Re1 Te2 [P-3m1, trigonal]
functional: rVV10
calculated band gap: 0.00 eV

Cr2 Cu1 S2 Te2 [Cm, monoclinic], ε_biax = -1.5% in the (100) plane
functional: DFT-PBEsol
magnetic moment: 0.73 μB per atom

GaIn2N3 [P-3m1], on the lattice of AlIn2N3
functional: DFT-PBEsol
calculated smallest direct gap: 0.624 eV

Al2 Co1 Ru1 [P4/mmm, tetragonal], -3% [001] uniaxial strain
functional: MACE-MPA-0 (machine-learned potential)
remark: without LO-TO splitting
highest zone-center phonon: 392 cm⁻¹

ordered PbS0.75Se0.25 [Imma, orthorhombic]
functional: SevenNet-0 (machine-learned potential)
volume: 27.9 Å³ per atom

Pb1 S1 Se1 Sn1 [Pm, monoclinic], ε_biax = -2% in the (001) plane
functional: rev-vdW-DF2
hole mass (harmonic mean over directions): 0.344 m_e
energy relative to the unstrained cell: 6.228 meV/atom
mean in-plane stress, positive in tension: -1.858 GPa

Hf3 N6 Nb1 Ti2 [Amm2, orthorhombic], under uniaxial strain of +4.5% in the [100] direction, other dimensions fixed
functional: DFT-PBEsol
mean distance to the nearest neighbour: 2.146 Å
shortest distance from Ti to its first shell of neighbours: 2.137 Å
longest distance from Ti to its first shell of neighbours: 2.304 Å

Ba1 N2 Si1 [Cmce, orthorhombic], +2% [010] uniaxial strain
functional: DFT (LDA)
calculated smallest direct gap: 2.829 eV
measured: unstrained Ba1 N2 Si1 (Cmce): optical gap 4.1 eV (roughly, at an unstated temperature)